Computed values

TlLi5S4 (R-3m, No. 166) was studied in r²SCAN, where its cell volume per atom equals 19 Å³ per atom.
Within PBE, CuVI3 (R-3c) is found to have a cell volume per atom of 30 Å³ per atom.
Within r²SCAN, IrRu3Eu2As4 (C222, No. 21) is found to have a highest magnetic moment on any atom of 6.86 μB, a μ_0M of 0.85 T, a modulus of the electron spin polarization P(E_F) of 37 % and an energy of the lowest non-ferromagnetic order relative to the ferromagnetic state of 10 meV per magnetic atom.
ScZrPt2 (Amm2) was studied in r²SCAN, where its formation energy per atom equals -1.2 eV/atom.
Within PBE, Sc2Cu2Be15 (C2/m) is found to have a formation energy per atom of -0.2 eV/atom.
Within r²SCAN, BeCN2 (Pna21, No. 33) is found to have a density ρ of 3.32 g/cm^3, an energy above the convex hull of competing phases of 66 meV atom⁻¹ and an E_coh of 5.72 eV/atom.
Within r²SCAN, orthorhombic BiNiO3 (Pnma) is found to have a highest magnetic moment on any atom of 0.99 μB, a μ_0M of 0.21 T, a modulus of the electron spin polarization P(E_F) of 79 % and an energy of the lowest non-ferromagnetic order relative to the ferromagnetic state of 33 meV per magnetic atom. Experimentally, BiNiO3 (P-1) has an ordered moment of 1.76 μB (for Ni, 5 K, neutron powder diffraction).
Within r²SCAN, La2Cu2O5 (P2/c) is found to have a net magnetization of 0.0 Bohr magnetons per atom.
Within r²SCAN+rVV10, 9R-MnBaO3 (R-3m, No. 166) is found to have a net magnetization of 0.0 Bohr magnetons per atom.
KCuCo2Se3 (Fmmm) was studied in r²SCAN, where its highest magnetic moment on any atom equals 2.06 μB, its μ_0M equals 0.00 T and its energy of the lowest non-ferromagnetic order relative to the ferromagnetic state equals -7 meV per magnetic atom.
Within r²SCAN+U, CrO (P4/mbm, No. 127) is found to have a net magnetization of 0.0 Bohr magnetons per atom.
Ti3Sr4O10 (I4/mmm, No. 139) (substrate: SrTiO3(001)) was studied in r²SCAN, where its misfit strain for the best simple lattice match to SrTiO3(001) equals 0.1 %, its misfit strain for the best symmetry-preserving match to SrTiO3(001) equals 0.1 % and its minimal coincident interface area (MCIA) with SrTiO3(001) at 2% tolerance equals 15 Å².